Simulation summary

1. trigonal B<sub>2</sub>OS<sub>2</sub> (P-3m1): DFT-HSE06 formation energy per atom -1.10 eV atom⁻¹
2. ScFeCo2 (Fm-3m), (111) surface: DFT-r2SCAN E<sub>surf</sub> 2.16 J/m²
3. Pt2Au4Ga (P4/mmm): DFT-r2SCAN majority-minus-minority spin polarisation of the current 0.00 %, minimum plasma frequency over all directions 7.16 eV, maximum directional plasma frequency ω<sub>p</sub>,max 8.50 eV, resistivity–MFP product 10.7 10⁻¹⁶ Ω m², ρ<sub>0λ</sub> along the optimal transport axis 9.5 10⁻¹⁶ Ω m², worst-axis ρλ product 11.4 10⁻¹⁶ Ω m²
4. monoclinic zinc diarsenide (ZnAs<sub>2</sub>) (C2/c), (10-1) surface: DFT-r2SCAN E<sub>surf</sub> 0.56 J/m²
5. rhombohedral TlNaO<sub>2</sub> (R-3m): DFT-r2SCAN shear modulus G 44 GPa, Young modulus 113 GPa
6. NaInCl2 (Cm): r2SCAN+rVV10 shear modulus G 7 GPa, Young modulus 19 GPa
7. beta-gallium selenide: r2SCAN with independent particles and HSE06's gap, where absorption reaches 1 per μm (remark: by direct transitions alone, 0.37 eV above the indirect gap) photon energy at α = 1 × 10⁴ cm⁻¹ 2.03 eV
8. rhombohedral Zr<sub>3</sub>B<sub>4</sub>N (R-3m): DFT-PBEsol magnetic moment per atom 0.00 Bohr magnetons per atom
9. trigonal NbTaC (P3m1), spin-orbit: if heavy: Ziman's formula (on r2SCAN's electron-phonon coupling, with PBEsol's spin-orbit correction) r2SCAN phonon-limited temperature coefficient of resistivity α at 300 K with any correction for spin-orbit coupling 0.417 % per K
10. hexagonal Mg<sub>2</sub>CaP<sub>2</sub> (P6<sub>3</sub>/mmc): DD-RSH-CAM calculated E<sub>gap</sub> 1.89 eV
11. rhombohedral Zr<sub>2</sub>Hf<sub>2</sub>AsN<sub>4</sub>Br<sub>2</sub> (R-3m): r2SCAN+D4, with independent particles film extinction coefficient at 248 nm 1.66, index of refraction of the film at 248 nm 2.87
12. cubic InCa<sub>3</sub>O<sub>4</sub> (Pm-3m): DFT-PBEsol magnetic moment per atom 0.00 Bohr magnetons per atom
13. monoclinic PdZnO<sub>3</sub> (C2/m): G₀W₀@r2SCAN, with spin-orbit coupling where it matters, at 300 K conduction-band density of states mass from G₀W₀ 2.67 mₑ
14. orthorhombic ScSbS<sub>3</sub> (Pna2<sub>1</sub>): r2SCANh atomic volume 22.7 Å³/atom
15. half-Heusler SnPtTi, temperature: 300, mass of: Ti, mass: 91.2: Boltzmann equation in r2SCAN, with Ti's mass set to 91.2 average lattice thermal conductivity at 300 K (BTE, r2SCAN) with the atomic mass of one element changed 14.79 W/(m·K), lattice thermal conductivity along the most conductive direction at 300 K (BTE, r2SCAN, atomic mass of one element changed) 14.79 W/(m·K), r2SCAN BTE phonon thermal conductivity κ<sub>ph</sub> in the direction of poorest heat conduction at 300 K, with one element assigned a different mass 14.79 W/(m·K), lattice thermal conductivity anisotropy κ<sub>max</sub>/κ<sub>min</sub> at 300 K with one element's mass changed (BTE, r2SCAN) 1.00, direction-averaged κ<sub>L</sub> at 300 K without isotope scattering (r2SCAN phonon BTE, modified atomic mass for one element) 15.26 W/(m·K), mean phonon Γ/ω at 300 K (r2SCAN BTE, atomic mass of one species altered) 0.45 %
16. orthorhombic Ga<sub>10</sub>MgLiO<sub>16</sub> (C222<sub>1</sub>), compare: mixture: RPBE against the same mixture relaxed again energy above the competing-phase mixture (RPBE) 31 meV/atom
17. tetragonal BeMgAg<sub>4</sub>Si<sub>2</sub>Se<sub>8</sub> (P-4), donors: 10, acceptors: 10, bias: 0.3: HSE06 with spin-orbit coupling calculated minimum direct gap minus fundamental gap 0.03 eV, electron density-of-states effective mass on the n side 0.21 mₑ
18. LaBiMgSiO6 (P21), gap: HSE06: MPB, on r2SCAN with the gap of HSE06 shortest wavelength with anomalous dispersion in a waveguide 595 nm
19. triclinic Zn<sub>4</sub>Si<sub>8</sub>O<sub>23</sub>B<sub>2</sub> (P1): DFT-HSE06 calculated E<sub>gap</sub> 5.78 eV
20. rhombohedral GaInO<sub>3</sub> (R3c), carriers: electrons: PBEsol, with HSE06's band energies mobility of electrons along the most favourable axis, calculated with full matrix elements 380 cm²/(V s), ab-plane electron mobility μ<sub>e</sub> for tetragonal, trigonal or hexagonal symmetry 380 cm²/(V s), c-axis electron mobility 340 cm²/(V s), n-type weighted mobility μ<sub>n</sub>(m<sub>d</sub>*/m<sub>0</sub>)^(3/2) 40 cm²/(V s), electron momentum relaxation time 49 fs, thermopower magnitude at an electron density of 10¹⁸ cm⁻³ from the same model 260 μV K⁻¹
21. monoclinic Ir<sub>2</sub>Pt<sub>8</sub>Te<sub>3</sub>Se<sub>17</sub> (Pm): DFT-r2SCAN shear modulus G 24 GPa, Young modulus 62 GPa
22. tetragonal CaSrO<sub>2</sub> (P4/mmm): PBEsol, with the gap widened to HSE06's optical dielectric constant ε<sub>∞</sub> with the gap opened to match HSE06 3.4, static dielectric constant with the band gap corrected to the HSE06 value 37.5
23. orthorhombic WLa<sub>2</sub>O<sub>6</sub> (Pmn2<sub>1</sub>): DFT-r2SCAN atomic volume 15.1 Å³/atom; vs experiment: volume 15.04 Å³/atom (298 K, diffraction)
24. monoclinic SnGa<sub>4</sub>O<sub>8</sub> (C2/m): Boltzmann equation in r2SCAN off-diagonal share of the lattice thermal conductivity at 300 K from r2SCAN Boltzmann transport 2.47 %, max-to-min anisotropy ratio of the phonon thermal conductivity at 300 K from r²SCAN BTE calculations 2.34, lowest principal lattice thermal conductivity at 300 K from the phonon Boltzmann equation with r2SCAN force constants 8.68 W/(m·K), average relative linewidth ⟨Γ/ω⟩ at 300 K from the r2SCAN phonon Boltzmann equation 1.34 %, κ<sub>l</sub>,avg (300 K, phonon BTE, r2SCAN) 13.79 W/(m·K)
25. trigonal Re<sub>2</sub>CrMgLi<sub>2</sub>B<sub>6</sub>P<sub>12</sub> (P31m): DFT-HSE06 magnetic moment per atom 0.00 Bohr magnetons per atom
26. HgZnSe2 (Pna21): HSE06+D3 formation energy per atom -0.55 eV atom⁻¹
27. hexagonal thorium dichloride (ThCl<sub>2</sub>) (P6<sub>3</sub>/mmc): optB86b-vdW mass per unit volume 6.23 g/cc, energy relative to the most stable decomposition products 81 meV/atom
28. tetragonal InZnCsAs<sub>2</sub>(001) (I-4m2): r2SCAN+rVV10 (remark: may be polar) E<sub>surf</sub> 0.77 J/m²
29. monoclinic VTaLaSrO<sub>6</sub> (Pc): r2SCAN+U mass per unit volume 7.15 g/cc, energy relative to the most stable decomposition products -13 meV/atom
30. monoclinic Cr<sub>2</sub>O<sub>4</sub>F (C2/c): DFT-r2SCAN shear modulus G 38 GPa, Young modulus 92 GPa
31. trigonal platinum disulfide (PtS<sub>2</sub>) (P-3m1), bands: hse06, direction: fastest, kelvin: 300, field: 100, length: 50: ensemble Monte Carlo (on r2SCAN's valleys corrected by HSE06) (remark: with couplings borrowed from higher states) longitudinal electron mobility (∥ E, Monte Carlo) 230 cm²/(V s)
32. trigonal Ga<sub>2</sub>Pt<sub>2</sub>Ge (P-3m1): DFT-r2SCAN atomic volume 16.8 Å³/atom